Calculated properties

formula, symmetry, case, theory, remark, result, experimental value
LuPO4, I41/a, -, HSE, -, density 7.126 g/cm³; mean distance to the nearest neighbour 1.670 Å; lattice constant a 4.772 Å; lattice constant c 11.05 Å; mean distance from the P site to its 4 nearest neighbours 1.541 Å, LuPO4 (I41/amd): density 6.53 g/cm³
Cr3Co, Pm-3n, -, PBEsol+DMFT, -, largest lasting moment of a d shell in the paramagnet 0.358 μB; largest instantaneous moment of a d shell 1.995 μB; mass enhancement of the quasiparticles 1.476, -
PuAl3, Pm-3m, -, HSE03, "doubtful: the cells may be in different spin or electronic states, so their differences needn't come from the stated change", density of states within about 0.4 eV of the Fermi level 0.577 states/eV per atom; largest spin moment on one atom 5.038 μB, -
TaTe2, P63/mmc, -, rev-vdW-DF2, -, volume 26.7 Å³/atom, TaTe2 (C2/m): volume 26.32 Å³/atom (diffraction)
Zr3TaMn8, R3m, magnetic ordering: ferromagnetic, SOGGA, doubtful: it includes the strain energy of another functional's geometry, formation energy -0.23 eV/atom, -
Cd2SeTe, P4/nmm, -, GGA-PBEsol, -, density of states within about 0.2 eV of the Fermi level 0.323 states/eV per atom, -
SnGeO4, I-4, -, HSE, -, elastic constant C33 31.81 GPa; elastic constant C44 11.93 GPa; longitudinal speed of sound in a polycrystal 3.217 km/s; transverse speed of sound in a polycrystal 1.852 km/s; elastic Debye temperature 227.2 K, -
KBiRu2O6, P4/mmm, -, SevenNet-l3i5 (machine-learned potential), -, bulk modulus 180 GPa, -
Mo3Se3S2Te, Cm, -, rev-vdW-DF2, -, formation energy -0.72 eV/atom, -
Ga3Al4P6N, R3m, -, HSE, -, calculated band gap 0.66 eV, -
Zr2Si, I4/mmm, -, OFR2, -, density of states within about 0.2 eV of the Fermi level 0.588 states/eV per atom; energy relative to the I4/mcm structure 90.73 meV/atom, -
LaScPtPdZn4, Amm2, -, GGA-PBEsol, -, density of states within about 0.2 eV of the Fermi level 0.583 states/eV per atom, -